Computed values

compound & space group & case & expt. & functional & result \\
\hline
Lu6MoSb2 & P-62m, #189 & - & volume 25.83 Å³/atom (diffraction) & PBE & mean atomic volume 26.3 Å³ per atom \\
HfNi2Al5 & I4/mmm, #139 & - & - & r2SCAN & shear modulus G 94.4 GPa; Young's modulus of elasticity 230 GPa \\
LaAuS2 & R-3m & - & - & r2SCAN & mean atomic volume 31.2 Å³ per atom \\
SrThV2O8 & I-4m2, #119 & - & - & r2SCAN & mass density 5.12 g/cm3; ΔE vs. competing phases -48 meV/atom; energy of cohesion 6.54 eV atom⁻¹ \\
LiAuBr2 & R-3m & - & - & r2SCAN+D4 & mean atomic volume 25.6 Å³ per atom \\
LiYSe2 & R-3m, #166 & - & - & an optimally tuned hybrid (PBE-based, with a spin-orbit correction) & computed difference between the minimum direct gap and the fundamental gap with the optimally tuned hybrid functional 1.37 eV \\
Hf3Fe2Si3 & Cmcm, #63 & - & - & r2SCAN & mass density 9.81 g/cm3; D(E_F) 0.32 per eV per atom \\
Li2CuSb & F-43m, #216 & - & - & HSEsol & ΔE_f -0.53 eV atom⁻¹ \\
ScAlSi2O7 & C2, #5 & - & - & HSE06 & computed energy band gap 6.59 eV \\
TiV5As2 & P-4m2, #115 & - & - & PBEsol & mean atomic volume 13.1 Å³ per atom \\
Mg4Fe7Ge6 & Im-3m, #229 & - & - & PBE & ΔE_f -0.09 eV atom⁻¹ \\
KCrV3O5 & Pm & - & - & r2SCAN+U & maximum on-site magnetic moment 2.46 μB; saturation magnetisation μ_0M_s 0.00 T; E(lowest non-FM order) − E(FM) -194 meV per magnetic atom \\
NaBeP & P4/nmm, #129 & - & - & r2SCAN & electronic dielectric permittivity ε_el (r2SCAN meta-GGA) 6.66 \\
V2SeS & P-6m2 & - & - & r2SCAN+rVV10 & magnetization M 0.00 μ_B/atom \\
V3Re & Pm-3n, #223 & - & - & PBE & shear modulus G 59.1 GPa; Young's modulus of elasticity 163 GPa \\
LiCoF4 & P21/c & transition: Néel & Néel temperature 150 K (by neutron diffraction, on a powder) & r2SCAN+U fit to orders, Monte Carlo & Néel temperature from energy mapping 119 K \\